Q: What does DFT (PBEsol) give for SrO2 in Cmcm, no. 63?
A: The lowest zone-centre optic mode frequency (negative when imaginary) is 100.8 cm^-1.

Task: estimate the r2SCAN meta-GGA result for In3PAsSb in Cm, no. 8.
Answer: lowest zone-centre optic mode frequency (negative when imaginary) 47.40 cm^-1, mean phonon thermal conductivity κ_ph at a temperature of 300 K 14.64 W m⁻¹ K⁻¹ and isotopically pure lattice thermal conductivity κ_pure at 300 K, averaged over x, y and z 14.69 W m⁻¹ K⁻¹

Q: What does r2SCAN meta-GGA give for MgHg6Te7 in R3m, no. 160 (uniaxial strain ε = -1.6% along [0001])?
A: The lowest zone-centre optic mode frequency (negative when imaginary) is 12.90 cm^-1.

Q: What does rVV10 give for Cu2GeCl6 in R-3, no. 148 (constrained to the Cu2SnCl6 lattice)?
A: The lowest zone-centre optic mode frequency (negative when imaginary) is 55.20 cm^-1.

Task: estimate the r2SCAN meta-GGA result for InAlP2 in R3m.
Answer: lowest zone-centre optic mode frequency (negative when imaginary) 49.19 cm^-1, orientationally averaged electronic relative permittivity ε_r,∞ 8.306 and long-wavelength index of refraction (isotropic average) 2.882
Measurements on InAlP2 (alloy, F-43m) find a refractive index of 2.9251 (film, at 1735.21 nm, spectroscopic ellipsometry at 1.735 µm).

Q: What does HSE06 hybrid DFT give for ScTiP2 in R-3m (at 5 GPa)?
A: The lowest zone-centre optic mode frequency (negative when imaginary) is 220.2 cm^-1.

Q: What does GFN1-xTB (tight binding) give for epsilon-Ti2N (uniaxial strain ε = +1.5% along [110])?
A: The lowest zone-centre optic mode frequency (negative when imaginary) is -138.6 cm^-1.

Task: estimate the PET-OMAD-S (machine-learned potential) result for SrYAg2 in P4/mmm, no. 123.
Answer: lowest zone-centre optic mode frequency (negative when imaginary) 68.47 cm^-1